Calculated properties

formula & symmetry & system & theory & remark & result & experiment \\
\hline
Li2CoGeO4 & P2/m & +2% axial strain in the [010] direction & DFT (LDA) & - & magnetic moment per atom 0.37 μB per atom & - \\
Mn2SSe & C222 & +3.38% [001]/[100] shear strain & DFT-PBE & - & energy difference ΔE with respect to the unstrained lattice 1.522 meV per atom; τ_shear 0.665 GPa & - \\
BP (boron phosphide) & Fmm2 & - & DFT-HSE06 & - & calculated minimum direct band gap 1.297 eV & BP (F-43m): smallest direct gap = 4.25 eV (film, photo- and electroreflectance) \\
rocksalt chromium nitride & Fm-3m & - & WC & not the ground state & magnetic moment per atom 0.96 μB per atom & - \\
Zr4CAs4 & I4/mmm & at 2 GPa & DFT-PBEsol & - & (V − V_0)/V_0 -2.300 % & - \\
TaMo3S6Se2 & Pm & (001) in-plane biaxial strain of -1% & GFN1-xTB (tight binding) & - & mean atomic volume 17.6 Å3/atom & - \\
CaHfS3 (calcium hafnium sulfide) & P3m1 & constrained to the SrHfS3 lattice & DFT-PBEsol & - & mean nearest-neighbor separation 2.636 Å; mean distance between the calcium site and the 8 closest atoms 3.055 Å & - \\
CO2 & P3221 & - & GW (G0W0 from PBEsol) & - & calculated minimum direct band gap 9.292 eV & - \\
Te2MoO9 & P4/mmm & - & DFT-PBE & - & mean atomic volume 13.9 Å3/atom & - \\
1T-zirconium diselenide & - & constrained to the SnSe2 lattice & DFT (LDA) & - & B_0 33 GPa & - \\
LiV2O4 & Fd-3m & +0.75% biaxial strain in the (001) plane & DFT-r2SCAN & - & mean atomic volume 10.0 Å3/atom & unstrained LiV2O4 (Fd-3m): volume = 10.00 Å³/atom (295 K, diffraction) \\
HgBa2Ca2Fe3O8 & P4/mmm & - & DFT-PBEsol & - & DOS near E_F (about ±0.4 eV) 0.414 states/eV per atom; electron spin polarization in an energy window around E_F -49.65 %; maximum site-projected spin moment 2.746 μB & - \\
RbCeOSe & Pmm2 & - & HSEsol & - & maximum site-projected spin moment 0.873 μB & - \\
Bi3SbSe6 & R-3m & - & GFN1-xTB (tight binding) & - & Voigt–Reuss–Hill shear modulus 12.02 GPa; VRH Young's modulus 31.81 GPa; single-crystal elastic constant C11 67.12 GPa; single-crystal elastic constant C12 26.49 GPa; single-crystal elastic constant C13 18.13 GPa; single-crystal elastic constant C33 32.33 GPa & - \\
SnGeN2 & I-42d & - & DFT-r2SCAN & - & mean atomic volume 14.5 Å3/atom & - \\
In5GaN4As2 & P31m & - & DFT-PBEsol & - & ΔE_f 0.07 eV per atom & - \\
InGa2Al3As6 & Cm & - & DFT-PBEsol & - & hole effective mass (harmonic mean over directions) 0.144 mₑ & - \\
CsCuO & I4/mmm & - & RPBE & doubtful & hole effective mass (harmonic mean over directions) 4.059 mₑ & - \\
YScAlN3 & P2/c & at 15 GPa & DFT-HSE06 & - & calculated band gap 1.19 eV & - \\
AsN (arsenic nitride) & Cmc21 & - & DFT (LDA) & - & B_0 57 GPa & - \\
buetschliite (K2CaC2O6) & - & (0001) in-plane biaxial strain of -1.5% & SCAN & - & mean atomic volume 13.4 Å3/atom & unstrained K2CaC2O6 (R-3m): volume = 13.76 Å³/atom (diffraction) \\
Ag2ZnSnS4 & I-42m & -0.75% biaxial strain in the (110) plane & HSE06@PBE & - & calculated band gap 1.21 eV & - \\
PdNiGe2 & Pmn21 & (001) in-plane biaxial strain of +2.25% & DFT-r2SCAN & - & DOS near E_F (about ±0.2 eV) 0.288 states/eV per atom; energy difference ΔE with respect to the unstrained lattice 8.473 meV per atom; average in-plane stress (tensile positive) 4.022 GPa & - \\
CrWN2 & P-3m1 & +1% axial strain in the [0001] direction & DFT-PBEsol & doubtful & DOS near E_F (about ±0.2 eV) 0.653 states/eV per atom; average band velocity magnitude at E_F 4.629 10⁵ m/s; energy difference ΔE with respect to the unstrained lattice 2.020 meV per atom; uniaxial stress σ (positive in tension) 7.200 GPa & - \\
AlN (aluminum nitride) & - & sheet, strained -1.6% along both in-plane axes & PET-OMat-S (machine-learned potential) & - & energy difference ΔE with respect to the unstrained lattice 14.42 meV per atom; mean in-plane 2D stress (positive = tensile) -3.554 N/m & - \\
GeSiO4 & P21212 & +2.4% biaxial strain in the (100) plane, other dimensions held & DFT-PBEsol & - & static dielectric constant κ 14.3 & - \\
hexagonal-diamond germanium & - & ε = +2.4% along [11-20], all other strain components zero & DFT-PBE & - & energy difference ΔE with respect to the unstrained lattice 4.766 meV per atom; uniaxial stress σ (positive in tension) 2.668 GPa & - \\
LiGaSe2 & I-42d & - & HSEsol & - & calculated minimum direct band gap 3.116 eV & band gap = 3.3 eV (powder, diffuse reflectance) \\
GeSi7 & P-43m & - & DFT-PBEsol & doubtful: the gap is so narrow that the bands may be inverted & effective mass of electrons 0.28 mₑ & - \\
Ba4PbO5 & I4/mmm & constrained to the Ba4CaO5 lattice & DFT-PBEsol & - & calculated minimum direct band gap 1.096 eV & - \\
GeSi5 & C2/m & (100) in-plane biaxial strain of +2.4% & PET-OMat-S (machine-learned potential) & - & energy difference ΔE with respect to the unstrained lattice 11.75 meV per atom; average in-plane stress (tensile positive) 3.701 GPa & - \\
K6ZnS4 & P63mc & +1.5% axial strain in the [11-20] direction & MACE-MPA-0 (machine-learned potential) & - & energy difference ΔE with respect to the unstrained lattice 0.661 meV per atom; uniaxial stress σ (positive in tension) 0.474 GPa & - \\